DFT results

formula; symmetry; case; experimental value; theory; remark; result
Pt2GeSi; -; (010) film, about 12 Å thick (on the ordered crystal's own axes), with Pb for the outermost Ge; -; DFT-PBE; -; density of states within about 0.2 eV of the Fermi energy 0.426 states/eV per atom
MgCdZn4O6; Cm, #8; -; -; SevenNet-l3i5 (machine-learned potential); -; "Hill shear modulus 34.80 GPa; isotropic Young's modulus in the Voigt–Reuss–Hill (VRH) scheme 95.19 GPa; highest Γ-point phonon frequency of the simulation cell 551.9 cm⁻¹; E_mix (ref. MgZn2O3 and CdZn2O3, both Cm) -0.192 meV per atom"
In2AlP3; P3m1; neutral F interstitial, 24-atom cell; -; DFT (r2SCAN); -; maximum atomic displacement in the host lattice 0.339 Å
FeCo2; P-6m2; (11-20) surface, 3.7 Å film; -; DFT-PBEsol; -; "density of states within about 0.2 eV of the Fermi energy 1.084 states/eV per atom; spin polarization ratio near the Fermi energy -59.66 %; largest on-site spin moment 2.868 Bohr magnetons"
PdNiGeSi; Pm; neutral Ni vacancy (site 2 of 2), 32-atom cell, from the pure elements; -; DFT-PBE; doubtful: it includes the strain energy of another functional's geometry; ΔE_f 1.05 eV
TaWMo; Fmm2, #42; (100)-oriented surface, 7.9 Å thick layer; -; DFT-PBE; -; density of states within about 0.2 eV of the Fermi energy 0.974 states/eV per atom
orthorhombic NiGe; Pnma, #62; (001)-oriented surface, 8.6 Å thick layer; -; DFT-PBEsol; -; "avg. NN distance r_NN 2.331 Å; vertical distance between the film's topmost and bottommost nuclei 7.473 Å; shortest interatomic distance 2.320 Å"
Nb6AlIr; Pm-3, #200; -; -; PET-OMat-S (machine-learned potential); -; volume per atom 17.5 Å³ per atom
phenacite-type Ge3N4; -; -; Ge3N4 (phase not stated): formation enthalpy -68.2 kJ/mol (298 K); DFT (LDA); doubtful: it includes the strain energy of another functional's geometry; formation energy per atom -0.33 eV/atom
ordered InTe0.5Se0.5; R3m, #160; -; -; MACE-MPA-0+D3(BJ) (machine-learned potential); -; bulk modulus K 22 GPa
L12 LaPd3; Pm-3m; (111) surface, 7.2 Å film; -; DFT-PBEsol; -; work function Φ 3.71 eV
Si6GeC2Sn3; Cm, #8; -; -; LAK; doubtful; density of states within about 0.4 eV of the Fermi energy 0.264 states/eV per atom
Mg3Zn2HgO6; C2, #5; (100)-oriented surface, 9.8 Å thick layer; -; PBE0+D4; -; theoretical direct gap E_g,dir 3.594 eV
In2NP; P3m1, #156; (11-20)-oriented surface, 5.8 Å thick layer; -; PBE+D3; -; IP 5.26 eV
VSe2; P-3m1, #164; -; -; optB88-vdW; -; "density of states within about 0.4 eV of the Fermi energy 0.618 states/eV per atom; largest on-site spin moment 0.694 Bohr magnetons"
hexagonal Laves phase NbCr2; -; -; -; WC; -; density of states within about 0.4 eV of the Fermi energy 1.070 states/eV per atom
BaCu; P63/mmc, #194; (10-10)-oriented surface, 11.7 Å thick layer; -; DFT-PBE; -; density of states within about 0.2 eV of the Fermi energy 0.792 states/eV per atom
Ta2WSi6; -; (001) surface slab, t_film ≈ 13 Å, surface ∥ parent {0001}_hex; -; DFT-PBE; -; work function Φ 4.07 eV
CaF2; Pmc21, #26; (010)-oriented surface, 4.2 Å thick layer; CaF2 (Fm-3m): surface energy 0.45 J/m² (experimental); DFT (r2SCAN); -; surface energy σ 0.70 J/m²
SrAl4; I4/mmm, #139; neutral Al vacancy defect (4-fold site), 25-atom simulation cell; -; AM05; -; density of states within about 0.4 eV of the Fermi energy 0.327 states/eV per atom
GeSb2Se2Te2; R-3m, #166; Br substitutional on Se, 1 out of 8; -; DFT-PBEsol; -; density of states within about 0.4 eV of the Fermi energy 0.376 states/eV per atom
WMoS3Se; P3m1, #156; neutral Se-on-Mo antisite defect, 24-atom simulation cell; -; PBE+D3(BJ); -; "mean outward relaxation of the nearest neighbours around the defect 0.088 Å; maximum atomic displacement in the host lattice 0.203 Å"
Na2AuSb; Cmcm, #63; -; volume 25.62 Å³/atom (diffraction); PET-OMat-S (machine-learned potential); -; volume per atom 26.4 Å³ per atom
GeS2; Ibam, #72; In substitutional on Ge, (001)-oriented, in-plane biaxial strain of -2.4%, 1 of 12 sites doped; -; PBE0; doubtful; "total magnetic moment per cell 0.500 Bohr magnetons; largest on-site spin moment 0.123 Bohr magnetons"